Simulation summary

BaCaBi2O4I2 (space group Amm2, No. 38), biaxial ε∥ = +1%, (001) plane
functional: r²SCAN
lattice parameter along the a axis: 5.830 angstrom
lattice parameter b: 5.945 angstrom
c lattice constant: 13.78 angstrom
ρ_calc: 6.348 g/cc
mean nearest-neighbour distance: 2.553 angstrom
shortest Bi–neighbor distance in the first coordination shell: 2.213 angstrom

B1 ScN, biaxial ε∥ = +3%, (110) plane
functional: optB88-vdW
remark: without LO-TO splitting
highest Γ-point phonon frequency: 260 cm-1
expt.: ScN (Fm-3m): highest zone-centre phonon = 340.7 cm⁻¹ (film, spectroscopic ellipsometry)

BaCaV2Ni2Sb4 (space group C222, No. 21)
functional: r²SCAN
volume: 23.9 A^3/atom

InGa3N3As (space group Cm, No. 8)
functional: PET-OMAD-S (machine-learned potential)
remark: without LO-TO splitting
highest Γ-point phonon frequency: 598 cm-1

TaPd2 (space group Cmcm, No. 63), biaxial ε∥ = -0.8%, (001) plane
functional: HSE06
remark: without LO-TO splitting
highest Γ-point phonon frequency: 231 cm-1

TiV2Mo (space group Fm-3m, No. 225)
functional: r²SCAN
ρ_calc: 6.958 g/cc
mean nearest-neighbour distance: 2.670 angstrom
lattice parameter along the a axis: 6.167 angstrom
mean distance d_avg of the 8 nearest atoms from the V site: 2.670 angstrom

Zr4PdAg (space group P4/mmm, No. 123)
functional: r²SCAN
volume: 20.7 A^3/atom

CuHg2GaTe4 (space group Cm)
functional: MACE-MPA-0 (machine-learned potential)
volume: 32.7 A^3/atom

MgPb4S5 (space group Immm, No. 71)
functional: LDA
remark: doubtful: it includes the strain energy of another functional's geometry
enthalpy of formation: -0.76 eV atom⁻¹

Ba4Pd4Te3Se (space group Imm2, No. 44), biaxial ε∥ = +1%, (010) plane
functional: r²SCAN
remark: without LO-TO splitting
highest Γ-point phonon frequency: 149 cm-1

YCrF6 (space group Fm-3m, No. 225)
functional: r²SCAN
minimum optical phonon frequency ω_min at the Γ point (imaginary modes negative): -27.35 cm-1

In2Al2NAs3 (space group P-4m2, No. 115)
functional: r²SCAN
calculated direct gap Eg,dir: 0.190 eV

Ag2O3 (space group Fdd2, No. 43), biaxial ε∥ = -3%, (100) plane
functional: r²SCAN0
calculated band gap Eg: 2.86 eV

Ag4SiGeS6 (space group Cm, No. 8)
functional: r²SCAN
average bond length from Ge to its 4 closest atoms: 2.272 angstrom
average bond length from Si to its 4 closest atoms: 2.167 angstrom

Cu2Ga2SeTe3 (space group C2), -3.6% biaxial strain in the (001) plane, other dimensions held
functional: DD-r²SCANH
calculated direct gap Eg,dir: 1.476 eV

FrCdI3 (space group Pm-3m, No. 221)
functional: PET-MAD-S 1.6 (machine-learned potential)
enthalpy of formation: -1.29 eV atom⁻¹